DFT results

When Nb2O5 (P-1, triclinic) (at 16 GPa) is calculated with r²SCAN+D3(BJ), the volume per atom is 10.3 Å³/atom. In experiments on Nb2O5 (C2/c) at ambient pressure, the volume is 11.91 Å³/atom (diffraction).
When Au3AlSbBi (P2_1/m, monoclinic) is calculated with GGA-PBEsol, the formation energy per atom is -0.14 eV atom⁻¹.
We ran GLLB-SC on H3GaNF3 (Aem2) (+0.75% biaxial strain in the (010) plane) (remark: doubtful) and found that its hole effective mass (harmonic mean over directions) is 6.061 mₑ.
We ran GGA-PBEsol on ZnIn2Se4 (P-42m, tetragonal) (remark: doubtful) and found that its relative permittivity ε_r (electronic contribution, averaged over directions) is 8.374 and its polarization-averaged long-wavelength refractive index is 2.894. Measurements on ZnIn2Se4 (I-4) find an electronic permittivity of 6.84 (film, nanostructure, transmittance and reflectance).
We ran HSE on Sc2FeGa4Ge2 (I4/mmm) and found that its volume per atom is 17.0 Å³/atom.
We ran r²SCAN on chalcopyrite CuGaS2 (-2% uniaxial strain along [110]) and found that its electron effective mass is 0.17 mₑ. In the lab, unstrained CuGaS2 (I-42d) shows an electron mass of 0.13 m_e (phase-shift-difference).
When LiFeBr2I2 (C2, monoclinic) (+1.5% biaxial strain in the (001) plane) is calculated with HSE, the hole effective mass (harmonic mean over directions) is 3.504 mₑ, the maximum spin magnetic moment on a single atom is 3.963 Bohr magnetons, the E_strained − E_unstrained is 0.499 meV atom⁻¹ and the average in-plane normal stress (+ tensile, − compressive) is 0.135 GPa.
When SrBi2S4 (Cmcm, orthorhombic) is calculated with PBE0, the calculated smallest valence-to-conduction band gap at the same k-point is 2.172 eV and the optical transition energy (median) is 4.704 eV.
When HfPd4Zn (F-43m) is calculated with LDA, the electronic density of states near the Fermi level (within about 0.2 eV) is 0.572 states/eV per atom.
When Ti6NbAl5 (Cmmm, orthorhombic) (+2.4% biaxial strain in the (010) plane) is calculated with HSE, the volume per atom is 16.7 Å³/atom.
We ran GGA-PBEsol on Ti2WCr3 (P4/mmm, tetragonal) and found that its electronic density of states near the Fermi level (within about 0.2 eV) is 1.248 states/eV per atom, its spin polarisation in the vicinity of the Fermi level is -13.66 %, its G_H is 69.86 GPa, its E_Hill is 186.3 GPa, its elastic stiffness constant C11 is 340.0 GPa and its elastic stiffness constant C12 is 132.4 GPa.
We ran rev-vdW-DF2 on A15 Ta and found that its volume per atom is 18.4 Å³/atom. When Ta (P-421m) is measured, the volume is 18.34 Å³/atom (diffraction).